According to DFT-PBEsol, RbAlF₄ (rubidium aluminum fluoride) [P4/mbm] has an average high-frequency dielectric constant of 2.105, an orientationally averaged refractive index in the long-wavelength limit of 1.451 and a double refraction (ne − no) of -0.013.
At the DFT-PBEsol level, BeTe [F-43m] shows an average high-frequency dielectric constant of 7.611, an orientationally averaged refractive index in the long-wavelength limit of 2.759 and a double refraction (ne − no) of 0.000. Measurements on it find an electronic permittivity of 6.9 and a refractive index of 2.65 (at 589 nm).
According to r2SCAN+D3(BJ)-ATM, HfZrTi2O8 [P-4m2] has an average high-frequency dielectric constant of 6.168.
According to DFT-PBEsol, SnGeSi₂O₈ [Cmm2] has an average high-frequency dielectric constant of 3.991 and an orientationally averaged refractive index in the long-wavelength limit of 1.998.
According to PBE+D3(BJ), Bi₄O₄BrCl₃ [I4mm] has an average high-frequency dielectric constant of 6.295, an orientationally averaged refractive index in the long-wavelength limit of 2.509 and a double refraction (ne − no) of -0.303.
At the DFT-PBEsol level, KB₃H₃ [Fm-3m] shows an average high-frequency dielectric constant of 2.954, an orientationally averaged refractive index in the long-wavelength limit of 1.719 and a double refraction (ne − no) of 0.000.
At the DFT-PBE level, Zn₅CdS₆ (zinc cadmium sulfide) [P31m] shows an average high-frequency dielectric constant of 5.901 and an orientationally averaged refractive index in the long-wavelength limit of 2.429.
According to r2SCAN+D3(BJ)-ATM, Li₄ClF₃ [Pm-3m] has an average high-frequency dielectric constant of 2.242, an orientationally averaged refractive index in the long-wavelength limit of 1.497 and a double refraction (ne − no) of 0.000.
According to DFT-PBE, ScInN2 [P4/mmm] (remark: doubtful) has an average high-frequency dielectric constant of 10.60 and an orientationally averaged refractive index in the long-wavelength limit of 3.256.
At the DFT-PBEsol level, Ga₄Al₂P₅N [C2] (remark: doubtful) shows an average high-frequency dielectric constant of 10.07 and an orientationally averaged refractive index in the long-wavelength limit of 3.174.
At the DFT-r2SCAN level, Ge₂SiN₄ [R3m] shows an average high-frequency dielectric constant of 5.828 and an orientationally averaged refractive index in the long-wavelength limit of 2.414.
At the DFT-PBEsol level, Sc4MgZnO8 [F-43m] shows an average high-frequency dielectric constant of 4.281, an orientationally averaged refractive index in the long-wavelength limit of 2.069 and a double refraction (ne − no) of 0.000.
According to DFT-PBE, zincblende MgTe has an average high-frequency dielectric constant of 5.495.
At the DFT-PBE level, ScGa₃O₆ (scandium gallium oxide) [R3] shows an average high-frequency dielectric constant of 4.591, an orientationally averaged refractive index in the long-wavelength limit of 2.143 and a double refraction (ne − no) of -0.047.
According to DFT-PBEsol, Ag₂Ga₂SeS₃ [C2] (remark: doubtful) has an average high-frequency dielectric constant of 8.081 and an orientationally averaged refractive index in the long-wavelength limit of 2.843.
At the DFT-PBE level, MgGeTiSnO₆ [R3] (remark: doubtful) shows an average high-frequency dielectric constant of 5.582 and an orientationally averaged refractive index in the long-wavelength limit of 2.362.
At the DFT-PBE level, Al₃BP₄ [P-43m] shows an average high-frequency dielectric constant of 9.274, an orientationally averaged refractive index in the long-wavelength limit of 3.045 and a double refraction (ne − no) of 0.000.
According to PBE+D3(BJ), Nb₂Br₅Cl₃ [Cm] (remark: doubtful) has an average high-frequency dielectric constant of 5.246.
At the DFT-PBEsol level, Y₂ScGaN₄ (yttrium scandium gallium nitride) [Cm] (remark: doubtful) shows an average high-frequency dielectric constant of 9.600 and an orientationally averaged refractive index in the long-wavelength limit of 3.098.
According to DFT-PBE, Mg₆SeS₂Te₃ [P-62m] (remark: doubtful) has an average high-frequency dielectric constant of 7.430 and an orientationally averaged refractive index in the long-wavelength limit of 2.726.
At the DFT-PBEsol level, Si2GeN4 [Fd-3m] shows an average high-frequency dielectric constant of 5.712, an orientationally averaged refractive index in the long-wavelength limit of 2.390 and a double refraction (ne − no) of 0.000.
At the DFT-PBE level, Al₃BAs₄ [P-43m] (remark: doubtful) shows an average high-frequency dielectric constant of 10.91 and an orientationally averaged refractive index in the long-wavelength limit of 3.304.
According to DFT-PBE, Al₃SbP₂ [Cc] (remark: doubtful) has an average high-frequency dielectric constant of 9.721 and an orientationally averaged refractive index in the long-wavelength limit of 3.118.
At the DFT-PBE level, AlBN₂ [P-4m2] shows an average high-frequency dielectric constant of 4.779.